First-principles data

Task: estimate the r2SCAN meta-GGA result for Al3As4Ga2P [R3m].
Answer: volume 22 Å³ per atom

Task: estimate the DFT-LDA result for Ga2Al2AsSb3 [P3m1] (+1% biaxial strain in the (11-20) plane).
Answer: volume 27 Å³ per atom

Q: What does PET-OMat-S (machine-learned potential) give for CsKNa2Te2 [P4mm] ((110)-plane biaxial strain: +2.4%)?
A: The volume is 40 Å³ per atom.

Task: estimate the HSE06 hybrid DFT result for CsKLiBi [R3m] (remark: doubtful: two programs disagree under PBEsol).
Answer: volume 44 Å³ per atom

Task: estimate the PET-OMat-S (machine-learned potential) result for Cu2Ga2SeTe3 [C2] ((001)-plane biaxial strain: -1.2%).
Answer: volume 26 Å³ per atom

Q: What does r2SCAN meta-GGA give for Ir2NbPt [P4/mmm]?
A: The volume is 15 Å³ per atom.

Q: What does HSE06 hybrid DFT give for SeTi2 [P6_3/mmc]?
A: The volume is 17 Å³ per atom.
Experimentally, SeTi2 (Pnnm) has a volume of 16.46 Å³/atom (diffraction).

Task: estimate the PET-OMat-S (machine-learned potential) result for AlIn3NP3 [Cm].
Answer: volume 22 Å³ per atom

Task: estimate the HSE06 hybrid DFT result for Ca2Ni2Ga [C2/m].
Answer: volume 20 Å³ per atom

Task: estimate the r2SCAN meta-GGA result for PbGe2 [I41/amd].
Answer: volume 29 Å³ per atom

Q: What does rVV10 give for GaSSeTl [R3m]?
A: The volume is 27 Å³ per atom.

Task: estimate the r2SCAN+D4 result for BaCsN3O6 [R3].
Answer: volume 19 Å³ per atom